Computed values

| compound | space group | case | measured | theory | remark | result |
|---|---|---|---|---|---|---|
| VFe4AlSi2 | R-3m | - | - | r2SCAN | doubtful | formation energy from the elements -0.38 eV per atom |
| Ba2IrNiZn6 | R-3m | - | - | MACE-MPA-0 (machine-learned potential) | - | volume per atom 22.4 A^3/atom |
| RuCoCu2Al6 | P3m1 | - | - | r2SCAN | - | near-Fermi-level density of states (DOS, window half-width ≈ 0.4 eV) 0.375 states/eV per atom |
| NbNi3Se4 | P-43m | Pt substituting for Ni, 1 in 12 | - | r2SCAN | doubtful: the moment doesn't fit the electron count, so bands are partly filled on this k-mesh | calculated energy gap between occupied and unoccupied states 0.000 eV |
| Ta3NbRu4 | P4/mmm | - | - | r2SCAN+rVV10 | - | formation energy from the elements -0.34 eV per atom |
| La5Pd2Au | I4/mcm | neutral Au antisite on the La site (14-fold site), supercell of 32 atoms | - | r2SCAN+SOC | - | near-Fermi-level density of states (DOS, window half-width ≈ 0.4 eV) 1.044 states/eV per atom |
| Pd2P | Cmc21 | - | - | r2SCAN | - | a-axis lattice constant 3.324 Å; lattice constant b 16.71 Å; lattice parameter c 6.331 Å; crystallographic density Dx 9.211 g/cc; average nearest-neighbor distance 2.383 Å; avg. distance from P to its 6 NNs 2.437 Å |
| RbLaS2 | R-3m | (11-20) facet, 4.3 Å thick layer | - | PBEsol | - | surface energy 0.53 J m-2 |
| NbV2Ru6Zn3 | Immm | - | - | HSE06 | - | near-Fermi-level density of states (DOS, window half-width ≈ 0.4 eV) 0.644 states/eV per atom; mixing energy relative to NbRu2Zn and VRu2Zn in the Fm-3m structure 4.747 meV per atom |
| GdTlSe2 | R-3m | (11-20) facet, 8.3 Å thick layer | - | r2SCAN | - | maximum local spin moment 6.796 Bohr magnetons |
| SnGeSe2 | P21/c | sheet, 1 layer | - | r2SCAN | - | ionization potential 4.77 eV |
| MgZnPb4Sn2Se4S4 | Pm | - | - | r2SCAN | doubtful: it includes the strain energy of another functional's geometry | formation energy from the elements -0.67 eV per atom |
| In4GaAl2As7 | R3m | - | - | HSE06 | - | calculated maximum gap around the Fermi energy 0.703 eV; calculated energy gap between occupied and unoccupied states 0.703 eV |
| CdSn2Te3 | I4/mmm | - | - | r2SCAN | - | calculated band gap 0.00 eV |
| Ta5Mo2 | R-3m | - | - | r2SCAN | - | calculated band gap 0.00 eV |
| CoAgCu2 | R3m | (11-20) facet, 7.8 Å thick layer | - | PBEsol | - | surface energy 1.53 J m-2 |
| HfTe | P-6m2 | - | - | r2SCAN | - | a-axis lattice constant 3.751 Å; lattice parameter c 3.848 Å |
| Ru2ZnO6 | P42/mnm | - | - | PBEsol | - | near-Fermi-level density of states (DOS, window half-width ≈ 0.4 eV) 0.571 states/eV per atom; modulus of rigidity (Hill average) 81.46 GPa; Young's modulus E in the Hill approximation 217.7 GPa; single-crystal elastic constant C11 251.9 GPa; single-crystal elastic constant C12 202.3 GPa; single-crystal elastic constant C13 174.5 GPa |
| MgRuNiAl | F-43m | (110) surface, 16.8 Å film | - | r2SCAN+rVV10 | - | surface energy 2.25 J m-2 |
| RuIr | P-6m2 | - | - | HSE12s | - | near-Fermi-level density of states (DOS, window half-width ≈ 0.2 eV) 0.716 states/eV per atom |
| Ba2PdSe | R-3m | neutral Ba vacancy, 28-atom cell | - | HSE06 | doubtful | total spin moment per cell 1.999 Bohr magnetons |
| Sc2AsSe | R-3m | (11-20) facet, 7.6 Å thick layer | - | r2SCAN | - | average nearest-neighbor distance 2.650 Å; geometric slab thickness excluding atomic radii 6.158 Å; minimum nearest-neighbour distance 2.571 Å |
| Au3Ag2In4 | P3m1 | (11-20) facet, 6.7 Å thick layer | - | r2SCAN | - | calculated band gap 0.00 eV |
| Ca2Al2O5 | Fmmm | substitutional Zn on the Al site (4-fold site), substituted fraction x = 1/8 | - | r2SCAN+D3(BJ) | doubtful: the moment doesn't fit the electron count, so bands are partly filled on this k-mesh | total spin moment per cell 0.778 Bohr magnetons; maximum local spin moment 0.074 Bohr magnetons |
| Hf2Zr4Si3 | Amm2 | - | - | rev-vdW-DF2 | - | volume per atom 19.4 A^3/atom |
| SrAu2SiSe4 | I222 | (100) facet, 16.4 Å thick layer | - | r2SCAN | - | average nearest-neighbor distance 2.436 Å; geometric slab thickness excluding atomic radii 16.83 Å; minimum nearest-neighbour distance 2.248 Å |
| Zn2HfO4 | Pbam | (010) facet, 4.8 Å thick layer | - | r2SCAN | - | ionization potential 6.09 eV |
| Ru2PtGa3 | P4/mmm | neutral Pt vacancy, relative to the pure elements, supercell of 24 atoms | - | PBEsol | - | defect formation enthalpy ΔHf 1.28 eV |
| Y3CoAl3Sn2 | P-62m | (10-10) surface, 18.6 Å film | - | HSE06 | - | calculated band gap 0.00 eV |
| Ga2TeSe | P3m1 | 2D sheet, 2 monolayers | GaTe0.5Se0.5 (alloy, monoclinic, C2/m): band gap 1.8 eV (nanostructure, photoluminescence) | r2SCAN+D3(BJ) | - | calculated band gap 1.36 eV |
| K2AuI3Br2 | P-1 | - | - | mBEEF | doubtful | electron effective mass 0.13 m₀ |
| CsHF | C2/m | substitutional Ba on the Cs site, substituted fraction x = 1/8 | - | HSE06 | doubtful | total spin moment per cell 0.500 Bohr magnetons; maximum local spin moment 0.007 Bohr magnetons |